We ran self-consistent phonons (a learned potential corrected by PBEsol, on DFT's structure as the potential relaxed it when warm) on LiI (space group P63/mmc) (temperature: 300) and found that its static ω_min in the superlattice (300 K, SCPH, PBEsol-corrected MLIP) is 17 cm^-1, its static-limit frequency of the softest cell-doubling zone-boundary mode at 300 K from SCPH with a PBEsol-corrected interatomic potential is 17 cm^-1, its static SCPH frequency of the lowest Γ-point optical mode at 300 K with a PBEsol-corrected potential is 30 cm^-1, its σ^A(300 K) from SCPH with the geometry optimized by a PBEsol-corrected ML potential is 0.45, its average atomic volume at 300 K calculated within SCPH on a PBEsol-corrected potential is 26.81 Å³ per atom and its lattice vibrational contribution to the free energy at 300 K within SCPH on a PBEsol-corrected potential is -46.6 meV per atom. In the lab, LiI (Fm-3m) shows a volume of 27.00 Å³/atom (diffraction).